First-principles data

Calculations on Ba1 O4 Y2 [Fd-3m] with r²SCAN yield a calculated E_g^dir of 4.280 eV. Calculations on O6 Pb1 Sn1 Sr2 [P21/c] (at 8 gigapascals) with MS1 yield a calculated E_g^dir of 1.796 eV. With r²SCAN, we obtain for Ba3 Bi2 Ca2 O2 [P-4m2] (in the Sr3Ca2Bi2O2 lattice) a calculated E_g^dir of 0.592 eV. With HSEsol+SOC, we obtain for chalcopyrite ZnGeP2 [I-42d] (+0.5% biaxial strain in the (110) plane) a calculated E_g^dir of 1.943 eV, a strain-induced change in total energy of 0.592 meV atom⁻¹ and a mean in-plane stress (negative in compression) of 0.962 GPa. Measurements on unstrained ZnGeP2 (chalcopyrite, I-42d) find a smallest direct gap of 2.37 eV (300 K, A transition, pseudodirect material). Calculations on post-perovskite MgGeO3 [Cmcm] (uniaxial ε_[010] = +2.25%, ε_⊥ = 0) with r²SCAN50 yield a calculated E_g^dir of 8.146 eV. As measured, unstrained MgGeO3 (Pbca) has an optical gap of 5.68 eV (polycrystal, 295 K, diffuse reflectance). Calculations on Mg2SnPbS2Se2 [Cm] (+2% uniaxial strain along [001], other dimensions held) with PBE0-1/3 yield a calculated E_g^dir of 2.954 eV. With DSH, we obtain for NaH2I [Pmmn] a calculated E_g^dir of 7.184 eV. Calculations on Pb3GeSe4 [P4/mmm] with r²SCAN yield a calculated E_g^dir of 0.422 eV. With HISS, we obtain for Bi4 Br3 Cl1 Se4 [Cm] a calculated E_g^dir of 2.085 eV. Calculations on Ag1 Cs2 I6 La1 [P-3m1] with HSE yield a calculated E_g^dir of 3.672 eV, a directional harmonic mean hole mass ⟨1/m_h*⟩⁻¹ of 1.282 m₀, a C11 of 16.31 GPa, a C12 of 6.56 GPa, a C13 of 4.22 GPa and a C33 of 19.62 GPa. With HISS, we obtain for Hf2 S4 Se2 Ti1 [P-3m1] a calculated E_g^dir of 1.094 eV. Calculations on Ca1 Mg2 Sb2 [P-3m1] with GLLB-SC yield a calculated E_g^dir of 2.447 eV. With HSE, we obtain for BaCaBiTaO6 [Cm] (on the lattice of BaSrBiTaO6) a calculated E_g^dir of 4.169 eV. Calculations on As1 Au2 Cs3 K1 P1 [Pm] ((001) biaxial strain, ε_∥ = +2%, ε_⊥ = 0) with HSE yield a calculated E_g^dir of 1.476 eV. Calculations on cubic InN ((110) biaxial strain, ε = -4.5%) with HSE12s yield a calculated E_g^dir of 0.677 eV, a strain-induced change in total energy of 56.74 meV atom⁻¹ and a mean in-plane stress (negative in compression) of -12.70 GPa. Measurements on unstrained InN (zincblende, F-43m) find a band gap of 0.61 eV (direct). Calculations on ordered MgS0.2Se0.8 [Immm] (at 6 gigapascals) with r²SCAN-L yield a calculated E_g^dir of 2.450 eV. With GW (G₀W₀@r²SCAN), we obtain for Au2 F8 Li1 Na1 [C2/m] ((001) biaxial strain, ε = +2.4%) a calculated E_g^dir of 6.743 eV. Calculations on In1 O6 Sb1 Te1 [P312] with DFT-LDA yield a calculated E_g^dir of 1.193 eV. With r²SCAN, we obtain for Al1 B1 P1 Sb1 [P3m1] ((0001) biaxial strain, ε = -1%) a calculated E_g^dir of 1.531 eV. Calculations on Sc2 Te3 [Immm] with HSE yield a calculated E_g^dir of 1.387 eV. Calculations on Au1 Br3 Rb4 [Cmmm] with HSE yield a calculated E_g^dir of 3.903 eV. With r²SCAN, we obtain for Ca2 O5 Sc2 [P4/mmm] a calculated E_g^dir of 2.806 eV. Calculations on B2 N1 P1 [R3m] ((10-10) biaxial strain, ε = +4.5%) with GW (G₀W₀@HSE06) yield a calculated E_g^dir of 1.934 eV. Calculations on Br2 Cd1 F2 Rb2 [I4/mmm] with r²SCAN+D3(BJ) yield a calculated E_g^dir of 3.932 eV. Calculations on MgPb2I6 [C2/m] with optB88-vdW yield a calculated E_g^dir of 2.638 eV. Calculations on Ba1 Mg2 Sb4 Sr3 [Cm] with GGA-PBEsol yield a calculated E_g^dir of 1.099 eV. With vdW-DF3-opt2, we obtain for Cs1 Hg2 Li2 Rb1 Se4 [Cmm2] a calculated E_g^dir of 1.887 eV. With HSE, we obtain for wurtzite-derived Zn2SbN3 [Cmc21] a calculated E_g^dir of 1.527 eV. When Zn2SbN3 (alloy, P63mc) is measured, the band gap is 1.55 eV (film, 4.25 K, near-band-edge photoluminescence). With HSE, we obtain for Mg3 S3 Se2 Zn2 [R3m] a calculated E_g^dir of 3.131 eV. Calculations on Cd1 Mg4 O6 Zn1 [P-3m1] (uniaxial strain ε = -1.6% along [0001]) with mBJ yield a calculated E_g^dir of 3.821 eV. Calculations on CsYSe2 [P-3m1] with HSE yield a calculated E_g^dir of 2.972 eV. Calculations on Te [P3121] with TASK yield a calculated E_g^dir of 0.809 eV. Measurements on it find a band gap of 0.33 eV (hexagonal).